We ran PBEsol on TiGeO4 in #65 (ε_biax = +1% in the (010) plane) (remark: without LO-TO splitting) and found that its ω_max(Γ) is 784 cm^-1.
When α-GeS (ε_biax = +2.4% in the (100) plane) is calculated with GLLB-SC, the computed smallest valence-to-conduction band gap at the same k-point is 2.500 eV. When unstrained GeS (Pnma) is measured, the smallest direct gap is 1.59 eV (single crystal, 295 K, photoreflectance).